First-principles data

[r2SCAN] L10 iron platinum (P4/mmm, No. 123): largest atomic moment = 3.29 μB, magnetisation = 1.49 T, size of the spin polarisation at Fermi level = 56 %, lead of parallel spins over the best other order = 25 meV per magnetic atom [observed: ordered moment = 2.8 μB (for Fe, by neutron diffraction, on a bulk sample), net moment = 1.7 μB/atom]
[HSE06] Mg2GeTe4 (Pnma, No. 62): computed least direct gap = 1.24 eV, computed band gap with spin-orbit coupling = 0.90 eV
[r2SCAN+rVV10] NiRhAl2 (3 3 1) surface (Fm-3m, No. 225), ISPIN = 1: work function = 4.75 eV
[HSE06] MgAlSbTe (Pmn2_1, No. 31): computed band gap = 2.33 eV
[r2SCAN+rVV10] LiLu2AgO4 (P2/m, No. 10): density = 7.92 g/cm³, cohesive energy = 5.95 eV/atom
[r2SCAN] TlSn2Sb (I-42d, No. 122): shear modulus = 16 GPa, Young's modulus = 42 GPa
[r2SCAN] Mn2GaCrS4 (P-3m1): magnetic moment = 0.00 μB/atom
[HSE06] BaV2O5(SeO3) (Pnma): computed least direct gap = 3.32 eV, computed band gap with spin-orbit coupling = 3.25 eV [observed: band gap = 2.13 eV (powder, UV-vis diffuse reflectance)]
[r2SCAN+rVV10] YThN2 (R-3m, No. 166): formation energy = -1.89 eV/atom
[r2SCAN] Nb2Mo2O11 (1 1 0) surface (Pmn2_1, No. 31): surface energy = 0.65 J/m2
[LAK] Be11Al2Si11P24 (C2, No. 5): density = 2.42 g/cm³, energy above competing phases = 12 meV/atom
[HSE06] LuTi2O5F (Pnma): computed band gap = 4.67 eV